Calculated properties

formula; space group; system; theory; remark; result; experimental value
LuCa11Sr6As12; P31m; -; HSE06; -; "calculated maximum bandgap in the neighbourhood of the Fermi energy 2.183 eV; calculated highest occupied to lowest unoccupied eigenvalue gap 0.000 eV"; -
Ga2Ba3; P4/mbm; neutral barium-site vacancy (15-fold site), 40-atom cell; HSE06; -; average DOS within approximately ±0.4 eV of the Fermi level 0.912 states/eV per atom; -
La6Ge3I5; P-1; tellurium atom occupying an iodine lattice site (site 2 of 3), 1 in 10; r²SCAN; -; "unit-cell parameter a 4.482 Å; b lattice parameter 10.06 Å; c 12.13 Å; mean distance between the dopant and its 3 nearest neighbours 3.152 Å; relative change in mean atomic volume 0.420 %"; -
Fe2SrO6; P-31m; -; GGA-PBEsol; not the ground state; "Voigt–Reuss–Hill shear modulus 46.41 GPa; polycrystalline Young's modulus (Hill) 122.5 GPa; elastic stiffness constant C11 213.2 GPa; elastic stiffness constant C12 98.12 GPa; elastic stiffness constant C13 72.63 GPa; elastic stiffness constant C33 138.2 GPa"; -
RuMo5Nb6; Immm; -; HSE06; -; average DOS within approximately ±0.4 eV of the Fermi level 0.504 states/eV per atom; -
Al7Ta6(10-11) surface; R-3m; 4.4 Å film; r²SCAN; -; average DOS within approximately ±0.2 eV of the Fermi level 0.675 states/eV per atom; -
PdCaBaO3; C2/c; -; GGA-PBEsol; doubtful: the cell and its end members may not have kept one structure; ΔE_mix vs. Immm Ba2PdO3 and Immm Ca2PdO3 70.48 meV/atom; -
Mg5Sn2; Ibam; -; r2SCAN+rVV10; -; average DOS within approximately ±0.4 eV of the Fermi level 0.356 states/eV per atom; -
Ta3WRu2; -; (101) film, about 9 Å thick ({310} on the underlying cubic axes), with Co for the outermost Ru; HSE06; -; magnetization M 0.13 μB per atom; -
Ti3Ru2Sn3; P-62m; (10-10) surface, 18.8 Å film; r²SCAN; -; specific surface energy 1.73 J m-2; -
CuMnBr6; C2/m; Fe substituting for Cu, 1 in 4; rVV10; doubtful: the cells may differ in a second way, such as a distortion that only some of them made, so their differences needn't come from the stated change; "average DOS within approximately ±0.4 eV of the Fermi level 0.533 states/eV per atom; degree of spin polarisation around EF 20.47 %"; -
Cu3PS4; P-43m; neutral S interstitial, 32-atom cell, from the pure elements; AM05; doubtful: it includes the strain energy of another functional's geometry; E_f 1.56 eV; -
Hg; P63/mmc; -; HSE06; -; calculated highest occupied to lowest unoccupied eigenvalue gap 0.000 eV; -
Au2CuZn4; R-3m; (0001) surface, 20.4 Å film; OFR2; -; average DOS within approximately ±0.2 eV of the Fermi level 0.262 states/eV per atom; -
C15 Cr2Ta; -; lithium atom occupying a chromium lattice site, 6.25% Li; optPBE-vdW; -; average DOS within approximately ±0.4 eV of the Fermi level 0.890 states/eV per atom; -
AlIn2Sc5; Fmmm; silicon atom occupying an aluminum lattice site, 1 in 4; r²SCAN; -; "unit-cell parameter a 6.236 Å; b lattice parameter 6.236 Å; c 18.04 Å; mean distance between the dopant and its 12 nearest neighbours 3.127 Å; relative change in mean atomic volume -0.998 %"; -
beta-PbO2(100) surface; -; 5.0 Å film; r²SCAN; -; electron affinity 6.92 eV; -
InPtZr; F-43m; neutral antisite platinum on the indium sublattice, 24-atom cell; HSE06; -; average DOS within approximately ±0.4 eV of the Fermi level 0.942 states/eV per atom; -
CoLiRb2Cl6(11-20) surface; P-3m1; 10.3 Å film; vdW-DF3-opt2; doubtful: it includes the strain energy of another functional's geometry; specific surface energy 0.28 J m-2; -
Mg2Zn4S5Se; Cm; In substituting for Zn (site 2 of 4), 1 in 12; mTASK; -; maximum spin magnetic moment on a single atom 0.316 μB; -
Be2HgZnSeTe3; Pmm2; -; r²SCAN; -; effective mass of electrons 0.20 mₑ; -
ordered PdIn0.5Ga0.5(11-20) surface; P6_3/mmc; 8.3 Å film; GGA-PBEsol; -; average DOS within approximately ±0.2 eV of the Fermi level 0.424 states/eV per atom; -
SnGeO3; R-3; 2D sheet, 1 layer; r²SCAN; -; ionization potential 5.91 eV; -
alpha-PtTi; -; zirconium atom occupying a titanium lattice site, 12.5% Zr; GGA-PBEsol; -; average DOS within approximately ±0.4 eV of the Fermi level 0.973 states/eV per atom; -
V2WMoSi8; P2/m; Hf substituting for V (site 2 of 2), 1 in 4; PET-OMat-S (machine-learned potential); -; substitutional energy 0.79 eV; -
AlZr2N(11-20) surface; R-3m; 9.6 Å film; GGA-PBEsol; -; average DOS within approximately ±0.2 eV of the Fermi level 0.471 states/eV per atom; -
Au3Zr2Mg(110) surface; P4/mmm; 8.7 Å film; HSE06; -; average DOS within approximately ±0.2 eV of the Fermi level 0.687 states/eV per atom; -
Zn2Ag2Ca(100) surface; I4/mmm; 6.2 Å film; HSE06; doubtful: it includes the strain energy of another functional's geometry; specific surface energy 0.76 J m-2; -
CoRh4; I4/m; -; r²SCAN; -; "unit-cell parameter a 5.932 Å; c 3.789 Å; ρ 11.72 g cm⁻³; mean distance to the closest neighbouring atom 2.630 Å; minimum distance between any two atoms 2.628 Å"; -
WNiO4; C2/m; -; HSE06; -; "calculated maximum bandgap in the neighbourhood of the Fermi energy 4.617 eV; calculated highest occupied to lowest unoccupied eigenvalue gap 4.617 eV; maximum spin magnetic moment on a single atom 1.732 μB"; "WNiO4 (P2/c): ordered moment 2.25 μB (for Ni, by neutron diffraction, on a single crystal); WNiO4 (wolframite, P2/c): band gap 2.97 eV"
AlLa2Si(100) surface; P2_1/m; 11.7 Å film; LDA; doubtful: it includes the strain energy of another functional's geometry; specific surface energy 1.19 J m-2; -
ordered Ga2Se1.5Te1.5; Cm; neutral antisite gallium on the tellurium sublattice (site 2 of 3), 30-atom cell; r²SCAN; -; "avg. 1NN radial relaxation around the defect (+ outward, − inward) -0.068 Å; maximum change in position of a host atom 0.157 Å"; -